1. Cl₄FeK (space group P2₁/c, #14), Se substitutional on Cl (site 2 of 4), 1 in 16: r²SCAN a 7.369 Å, b-axis length 10.04 Å, lattice parameter c 11.85 Å, mean dopant–nearest-neighbour distance 2.285 Å, relative change in volume per atom -0.085 %
2. TiSi (space group Cmmm), (010) surface, 6.2 Å film: LDA (remark: doubtful: it includes the strain energy of another functional's geometry) surface energy 1.5 J m-2
3. C₆Nb₃Ta₂V (space group C2/m, #12): PBEsol ΔHf -0.6 eV per atom
4. rutile MoO₂ (space group P4₂/mnm, #136): WC N(E) within ~0.2 eV of EF 0.331 states/eV per atom
5. tetragonal HfO₂, (100) surface plane, 9.0 Å film: PBE electron affinity χ 2.0 eV; vs expt.: HfO2 (phase not stated): electron affinity 2.7 eV
6. CsLuS₂ (space group P6₃/mmc, #194), (112̄0) surface plane, 5.9 Å film: HSE06@PBE calculated smallest valence-to-conduction band gap at the same k-point 2.937 eV
7. FeNi, thin film exposing the (101) face, about 8 Å thick: PBE magnetization M 1.7 μ_B/atom
8. SSeZn₂ (space group P6₃mc, #186), (101̄0) surface plane, 10.3 Å film: PBEsol+D3(BJ) (remark: doubtful: it includes the strain energy of another functional's geometry) surface energy 0.7 J m-2
9. MgZnSe2 (space group P-4m2): PBE average volume per atom 25 Å³/atom
10. SSeV (space group P3m1, #156), atomically thin sheet, 1 layer: PBE+D3(BJ) (remark: doubtful) average nearest-neighbor distance ⟨dNN⟩ 2.387 Å, distance between the outermost atomic planes 3.067 Å, a 3.218 Å
11. CGe₃ (space group P3m1, #156), neutral Ge vacancy (next to 1 C), 36-atom cell, Ge-rich: PET-MAD-S 1.6 (machine-learned potential) energy of formation 0.2 eV
12. As₂S₅Sb₂Se, atomically thin sheet: HSE06@PBE (remark: doubtful) ionization potential (IP) 5.3 eV
13. Co₂FeNi (space group P4/mmm, #123): PBEsol N(E) within ~0.4 eV of EF 0.982 states/eV per atom, degree of spin polarisation around EF -42.24 %, maximum spin magnetic moment on a single atom 2.585 μB
14. GeSi₅ (space group P3m1, #156), (112̄0) surface plane, 7.8 Å film, hydrogen-capped: r2SCAN+rVV10 ionization potential (IP) 4.8 eV
15. Mg3Cd2ZnSe6 (space group Cm), P substituting for Se (site 5 of 6), 5.56% P: LDA calculated largest spacing between adjacent energy levels near the Fermi level 1.379 eV, calculated highest occupied to lowest unoccupied eigenvalue gap 0.000 eV
16. zinc-blende AsIn (space group F4̄3m, #216), neutral In on the As site, 32-atom cell: PBEsol (remark: doubtful: the moment doesn't fit the electron count, so bands are partly filled on this k-mesh) net μ_spin per cell 0.963 μB, maximum spin magnetic moment on a single atom 0.083 μB
17. In2O3 (space group C2/m), (110) surface, 12.7 Å film: PET-OMat-S (machine-learned potential) surface energy 1.1 J m-2
18. N₂TaTi₂W (space group P4mm, #99): PBE calculated band gap Eg 0.0 eV
19. CdCl2-type Br₂Cd (space group R3̄m, #166), atomically thin sheet, 3 layers: PBE+D3(BJ) average nearest-neighbor distance ⟨dNN⟩ 2.794 Å, distance between the outermost atomic planes 15.85 Å, average interlayer spacing 6.338 Å
20. AlInSb₂ (space group I4̄2d, #122), (110) surface plane, 9.0 Å film: PBEsol ionization potential (IP) 4.8 eV
21. CoFe₃ (space group Cmmm, #65), (010) surface plane, 4.0 Å film: LDA N(E) within ~0.2 eV of EF 1.140 states/eV per atom, degree of spin polarisation around EF -47.81 %, maximum spin magnetic moment on a single atom 2.613 μB
22. SnPb3Se4 (space group Pm-3m): MACE-MPA-0 (machine-learned potential) average volume per atom 30 Å³/atom
23. demicheleite-(I) (BiIS), (010) surface plane, 6.3 Å film: PBEsol electron affinity χ 4.1 eV; vs expt.: BiIS (Pnma): electron affinity 4.3 eV (film, nanostructure, UPS ionisation energy minus optical gap)
24. orthorhombic CuSe₂, (010) surface plane, 9.3 Å film: PBEsol E_vac − EF 5.2 eV